r2SCAN run on B2Cr5Si (space group I4/mcm, No. 140), spin-unpolarized finished: average volume per atom = 10 Å³ per atom
r2SCAN run on Pd8Sb2Zn (space group Immm, No. 71) finished: average volume per atom = 16 Å³ per atom
r2SCAN+D4 run on Ag2ICl4 (space group C2/m) finished: average volume per atom = 28 Å³ per atom
HSE06 run on wurtzite beryllium monoxide finished: average volume per atom = 7 Å³ per atom; vs experiment: volume 6.90 Å³/atom (diffraction)
r2SCAN run on Nb2Co12P7 (space group P-6) finished: average volume per atom = 11 Å³ per atom
r2SCAN run on Ca6Pt2N (space group P21/c) finished: average volume per atom = 26 Å³ per atom
r2SCAN+rVV10 run on Ti5Sb3 (space group Pnma) finished: average volume per atom = 19 Å³ per atom; vs experiment: volume 19.00 Å³/atom (diffraction)
r2SCANh run on Ba8HfO48Sr8Ti15 (space group I4mm, No. 107) finished: average volume per atom = 12 Å³ per atom